Simulation summary

compound  space group  system  method  remark  result  lab value
Si3P4  P63/m, #176  -  PBE  doubtful: the gap is so narrow that the bands may be crossed or inverted  calculated band gap 0.02 eV  -
MgZn4O5 (magnesium zinc oxide)  C2/m, #12  -0.5% biaxial strain in the (001) plane  r²SCAN+D4  doubtful  hole effective mass mh* harmonically averaged over directions 0.886 m0  -
WTe2 (tungsten telluride)  -  freestanding sheet  PBEsol  -  conduction band minimum below the vacuum level 3.55 eV  -
AlTaO4 (aluminum tantalum oxide)  Cmc21, #36  -  r2SCAN  -  ΔEf -2.99 eV per atom  -
TaWGe2Si2  Cm, #8  -  PET-OMAD-S (machine-learned potential)  -  ΔEf -0.29 eV per atom  -
PdNiIn3  P3m1  +0.75% uniaxial strain along [11-20]  PBE  -  calculated band gap 0.00 eV  -
monoclinic LiBO2  -  -  PBEsol  -  conduction-band effective mass 0.63 m0  -
GeSi2O6  C2, #5  +2.4% uniaxial strain along [100]  PET-OMat-S (machine-learned potential)  -  energy difference ΔE with respect to the unstrained lattice 1.720 meV per atom; σ (uniaxial, tension positive) 1.685 GPa  -
InNbO4  C2/m  -  HSE06@PBE  -  calculated minimum direct band gap 5.832 eV  -
CV2  P-3m1, #164  -  r2SCAN  -  softest optical mode frequency at q = 0 (negative if unstable) 217.1 cm⁻¹  -
intermetallic Ti4AgCu3  Amm2, #38  -1% biaxial strain in the (001) plane  PBEsol  -  volume 14.4 Å³/atom  -
PbSe  Cmcm  -  LDA  -  volume 26.5 Å³/atom  PbSe (Fm-3m): volume = 28.67 Å³/atom (298 K, diffraction)